Computed values

1. ruarsite (RuAsS) in P2_1/c, no. 14: LDA volume 15.6 Å³ per atom
2. GaAl2P3 in P3m1, no. 156: LDA volume 19.9 Å³ per atom
3. Sc4Se3N in Pm-3m: PBE volume 18.4 Å³ per atom
4. KTaO3 in Pm-3m, -1% biaxial strain in the (001) plane: LAK volume 12.7 Å³ per atom [observed: unstrained KTaO3 (Pm-3m): volume 12.69 Å³/atom (298 K, diffraction)]
5. L12 YIn3, ε_biax = -3% in the (001) plane: PET-OMat-S (machine-learned potential) volume 24.6 Å³ per atom [observed: unstrained YIn3 (Pm-3m): volume 24.33 Å³/atom (diffraction)]
6. diamond (C): PBEsol volume 5.6 Å³ per atom [observed: volume 5.67 Å³/atom (313 K, diffraction)]
7. CaNi2P2 in I4/mmm, no. 139: PBEsol volume 13.8 Å³ per atom
8. cubic CdF2, under uniaxial strain of -1% in the [001] direction: PET-MAD-S 1.6 (machine-learned potential) volume 12.9 Å³ per atom [observed: unstrained CdF2 (Fm-3m): volume 13.03 Å³/atom (diffraction)]
9. c-Si: GFN1-xTB (tight binding) volume 22.0 Å³ per atom [observed: volume 20.02 Å³/atom (diffraction)]
10. fluorite-type LuH2: r2SCAN volume 10.4 Å³ per atom [observed: volume 10.62 Å³/atom (diffraction)]
11. rock-salt HfC in Fm-3m: r2SCAN volume 12.5 Å³ per atom
12. ordered Sc0.75Ga0.25N in I4/mmm, no. 139: PBE volume 11.1 Å³ per atom
13. Y2C in R-3m, no. 166, ε_biax = -2% in the (0001) plane: PBEsol volume 21.6 Å³ per atom [observed: unstrained Y2C (R-3m): volume 22.71 Å³/atom (diffraction)]
14. A15 Nb3Ga: r2SCAN volume 17.2 Å³ per atom [observed: volume 17.21 Å³/atom (diffraction)]
15. cubic perovskite KMgCl3: PET-OMAD-S (machine-learned potential) volume 24.1 Å³ per atom
16. H2CdO2 in P-3m1, no. 164, ε_biax = -2.4% in the (0001) plane: LDA volume 9.0 Å³ per atom [observed: unstrained H2CdO2 (Cm): volume 9.85 Å³/atom (diffraction)]
17. AlB2-type YB2, ε_biax = +1.5% in the (10-10) plane: PBEsol volume 12.1 Å³ per atom [observed: unstrained YB2 (P6/mmm): volume 12.12 Å³/atom (diffraction)]
18. TiAgIrAl in F-43m, no. 216: SCAN volume 14.9 Å³ per atom
19. α-GeTe in R3m, no. 160, ε_biax = +2% in the (0001) plane: PBE volume 29.0 Å³ per atom [observed: unstrained GeTe (Fm-3m): volume 27.16 Å³/atom (diffraction)]
20. antiperovskite La3InN in Pm-3m, no. 221: AM05 volume 26.5 Å³ per atom [observed: volume 26.96 Å³/atom (diffraction)]
21. hexagonal La2O3, ε_biax = -1.2% in the (0001) plane: PET-OMat-S (machine-learned potential) volume 16.4 Å³ per atom [observed: unstrained La2O3 (Ia-3): volume 18.62 Å³/atom (diffraction)]
22. gray tin (Sn), ε_biax = +1% in the (001) plane: PBE volume 37.7 Å³ per atom [observed: unstrained Sn (Fd-3m): volume 34.19 Å³/atom (diffraction)]
23. antifluorite Rb2S in Fm-3m, at 2 GPa: PET-MAD-S 1.6+D3(BJ) (machine-learned potential) volume 34.8 Å³ per atom [observed: Rb2S (Fm-3m) at ambient pressure: volume 37.31 Å³/atom (diffraction)]
24. Ti3AlC in Pm-3m, -0.75% biaxial strain in the (001) plane: PBEsol volume 14.0 Å³ per atom